First-principles data

Calculations on PbLa₂O₄ (Cmcm, No. 63) with MACE-MPA-0 (machine-learned potential) yield a ΔH_f of -2.8 eV per atom.
With MACE-MPA-0+D3(BJ) (machine-learned potential), we obtain for InGaN2 (R-3m) a ΔH_f of 0.0 eV per atom.
With PBE+D3(BJ), we obtain for a sheet of Hf2Zr2S5Se3 (Cm) (1 layer) a ΔH_f of -1.4 eV per atom.
Calculations on orthorhombic BaF2 (Pnma) with PET-MAD-S 1.6 (machine-learned potential) yield a ΔH_f of -4.2 eV per atom. In the lab, BaF2 (α) shows a formation enthalpy of -1208.8 kJ/mol (single crystal, 298.15 K, solution calorimetry).
With PBE+D3(BJ), we obtain for an ultrathin sheet of HfSn₂S₅Se (Cm, No. 8) (1L) a ΔH_f of -0.7 eV per atom.
Calculations on ordered Hf₀.₅Ti₀.₅O₂ (C2/m, No. 12) with PBEsol yield a ΔH_f of -3.4 eV per atom. Experimentally, HfTiO4 (orthorhombic alpha-PbO2 type, disordered, Pbcn) has a formation enthalpy of -2034 kJ/mol (powder, 298 K, oxide-melt solution calorimetry with tabulated oxide enthalpies).
With optB86b-vdW, we obtain for Pb₃O₄ (P4₂/mbc, No. 135) (remark: doubtful: it includes the strain energy of another functional's geometry) a ΔH_f of -1.2 eV per atom. In experiments on it, the formation enthalpy is -718.6 kJ/mol (298 K, Kubaschewski thermochemical tables).
Calculations on ordered ScGa₀.₅Al₀.₅O₃ (R3, No. 146) with PBE yield a ΔH_f of -2.9 eV per atom.
With LDA, we obtain for ordered Sn₀.₅Ge₀.₅Se₀.₅S₀.₂₅Te₀.₂₅ (Pm, No. 6) a ΔH_f of -0.3 eV per atom.
With PBEsol, we obtain for ZrTaN₂ (C2/m, No. 12) a ΔH_f of -1.6 eV per atom.
With r2SCAN, we obtain for a sheet of InGaS2 (P63mc) (1 layer) (remark: doubtful: it includes the strain energy of another functional's geometry) a ΔH_f of -0.7 eV per atom.
With LAK, we obtain for ordered Ge₀.₅Si₀.₅O₂ (P2₁, No. 4) (remark: doubtful: it includes the strain energy of another functional's geometry) a ΔH_f of -2.4 eV per atom.
Calculations on TaWTe₄ (P6̄m2, No. 187) with rev-vdW-DF2 yield a ΔH_f of -0.2 eV per atom.
With PBEsol, we obtain for TaW₃Mo₂ (Amm2, No. 38) a ΔH_f of -0.1 eV per atom.
With r2SCAN, we obtain for hexagonal La2O2S (P-3m1) (remark: doubtful: it includes the strain energy of another functional's geometry) a ΔH_f of -3.5 eV per atom. When it is measured, the formation enthalpy is -1724 kJ/mol, or -3.573 eV/atom (powder, average of compiled experimental values).
With rev-vdW-DF2, we obtain for ordered NbWS₁.₅Se₂Te₀.₅ (Cm, No. 8) a ΔH_f of -0.8 eV per atom.